With r²SCAN+D3(BJ), we obtain for monoclinic BiInSb2S6 (Cm, #8) (external pressure of 8 GPa) (remark: without LO-TO splitting) a maximum zone-center phonon frequency (no LO-TO splitting) of 325 cm⁻¹. Calculations on TaCo3S4 (P-43m) with BEEF-vdW (remark: not the ground state) yield a N(E) within ~0.2 eV of E_F of 0.634 states/eV per atom, a spin polarization around the Fermi energy of -99.33 % and a largest local spin magnetic moment μ_spin of 1.856 Bohr magnetons. With DFT (r2SCAN), we obtain for rhombohedral GaAl6As5Bi2 (R3m, #160) (remark: without LO-TO splitting) a maximum zone-center phonon frequency (no LO-TO splitting) of 373 cm⁻¹. Calculations on trigonal Pt3SSe3Te2 (P3m1, #156) with HSE12s+SOC yield a N(E) within ~0.2 eV of E_F of 0.160 states/eV per atom. With BEEF-vdW, we obtain for tetragonal CuIn2AsSe2 (I-4m2, #119) ((001)-plane biaxial strain: -1.5%) (remark: without LO-TO splitting) a maximum zone-center phonon frequency (no LO-TO splitting) of 212 cm⁻¹. With DFT (r2SCAN), we obtain for CaMg2CdO4 (Cmmm) a cell length a of 6.385 Å, a cell parameter along the b axis of 9.075 Å, a cell length c of 3.221 Å, a density of 4.718 g/cm3, a ⟨d_NN⟩ of 2.263 Å and a shortest Mg nearest-neighbour distance of 2.268 Å. Calculations on cubic SrZn5 (F-43m, #216) with DFT (PBEsol) yield a cell volume per atom of 18.2 Å³/atom. When SrZn5 (Pnma) is measured, the volume is 19.59 Å³/atom (diffraction). Calculations on tetragonal SrCa2Au (P4mm, #99) with hybrid DFT (HSE06) (remark: doubtful: it includes the strain energy of another functional's geometry) yield a formation enthalpy of -0.35 eV atom⁻¹. Calculations on rhombohedral CuSc2O (R3m, #160) with r²SCAN+rVV10 yield a theoretical bandgap energy of 0.00 eV. Calculations on NaLiZrF6 (P312) with r²SCAN+D3(BJ) (remark: doubtful) yield an electron effective mass of 5.84 m₀. With DFT (PBEsol), we obtain for orthorhombic Hf2MnN (Cmcm, #63) a N(E) within ~0.2 eV of E_F of 0.686 states/eV per atom, a spin polarization around the Fermi energy of -5.02 %, a Hill shear modulus of 88.33 GPa, a VRH-averaged elastic modulus E of 218.0 GPa, a largest local spin magnetic moment μ_spin of 3.127 Bohr magnetons and a VRH Poisson's ratio of 0.234. With DFT (PBEsol), we obtain for monoclinic Co2SbAsSe2 (P21, #4) a cell volume per atom of 16.3 Å³/atom. Calculations on tetragonal KGaSe2 (I4/mcm, #140) (with the lattice vectors of KGaPo2) with hybrid DFT (HSE06) yield a theoretical bandgap energy of 2.20 eV. Calculations on rhombohedral In3GaSe2S2 (R3m, #160) (external pressure of 1.5 GPa) with HSE06+D3(BJ) (remark: without LO-TO splitting) yield a maximum zone-center phonon frequency (no LO-TO splitting) of 310 cm⁻¹. With hybrid DFT (HSE06), we obtain for Sr4SeS3 (Cmmm) a theoretical bandgap energy of 3.31 eV. Calculations on cubic BAs (F-43m) (-1% uniaxial strain along [001]) with WC yield a theoretical bandgap energy of 0.91 eV. As measured, unstrained BAs (zincblende, F-43m) has a band gap of 1.83 eV (single crystal, UV-Vis transmission). With hybrid DFT (HSE06), we obtain for NbTaSi2C4 (P3m1) (-1.6% uniaxial strain along [11-20]) a cell volume per atom of 12.1 Å³/atom. With DFT (r2SCAN), we obtain for cubic diamond (carbon) (-2.4% [111] uniaxial strain) (remark: without LO-TO splitting) a maximum zone-center phonon frequency (no LO-TO splitting) of 1397 cm⁻¹. Experimentally, unstrained C (diamond, Fd-3m) has a highest zone-centre phonon of 1332 cm⁻¹ (single crystal, Raman). With DFT-LDA, we obtain for stannite Cu2CdSiTe4 ((001)-plane biaxial strain: +1.5%) a cell volume per atom of 27.5 Å³/atom. Calculations on cubic MgTiIrZn (F-43m, #216) with hybrid DFT (HSE06) (remark: doubtful: it includes the strain energy of another functional's geometry) yield a formation enthalpy of -0.50 eV atom⁻¹. With DFT (PBEsol), we obtain for tetragonal Fr2RbH3 (I4/mmm, #139) ((100)-plane biaxial strain: -2%) a lowest ω_opt(Γ) (< 0 if imaginary) of 22.91 cm⁻¹, a mean electronic dielectric constant ε_∞ of 3.642 and a static refractive index n(0) averaged over directions of 1.908. With DFT (r2SCAN), we obtain for monoclinic HfZr3Al4 (Cm, #8) a N(E) within ~0.2 eV of E_F of 0.577 states/eV per atom. Calculations on KYS2 (P-3m1) with r²SCAN+D3(BJ) yield a mean electronic dielectric constant ε_∞ of 4.359, a static refractive index n(0) averaged over directions of 2.088 and a birefringence Δn (n_e − n_o) of -0.230. Calculations on A15 V3Ir ((111)-plane biaxial strain: +1.2%) with DFT (PBEsol) yield a theoretical bandgap energy of 0.00 eV. As measured, unstrained V3Ir (A15, Pm-3n) has a band gap of 0 eV (a metal, no gap).